Calculated properties

crystal	space group	method	zero point swelling [% of volume]	volume at 300 K [Å³/atom]	density at 300 K [g/cm³]	static bulk modulus [GPa]	bulk modulus at 0 K [GPa]	bulk modulus at 300 K [GPa]	expt.
inverse perovskite Ti3InC	-	DFT (r2SCAN)	0.53	15.29	5.87	156	153	151	-
AlTi4N3	P63/mmc	DFT (r2SCAN)	0.73	11.37	4.76	211	205	203	volume = 11.33 Å³/atom (diffraction), density = 4.7 g/cm³ (413 MAX phase), bulk modulus = 185 GPa (sound velocities)
Co2MnAl	Fm-3m	DFT (r2SCAN)	0.63	11.48	7.23	187	181	175	-
TiPtSi	Pnma	DFT (r2SCAN)	0.44	14.88	10.08	202	199	195	-
Ti5Ge3O	P63/mcm	DFT (r2SCAN)	0.56	14.26	6.12	161	157	154	-
Ti2Si	I4/mcm	DFT (r2SCAN)	0.51	15.56	4.40	148	146	144	-
Sc2GeSe	R-3m	DFT (r2SCAN)	0.51	21.16	4.74	80	78	76	-
Ti6C2N	P42/mnm	DFT (r2SCAN)	0.61	12.94	4.64	201	196	195	-